DFT results

We ran DFT-r2SCAN on rhodium monoboride (RhB) in I4$_{1}$md, No. 109 and found that its volume is 10 Å³ per atom.
Measurements on SiO2 (P3221) find a volume of 12.58 Å³/atom (diffraction). We ran DFT-PBEsol on alpha-quartz silica in P3$_{2}$21, No. 154 and found that its volume is 13 Å³ per atom.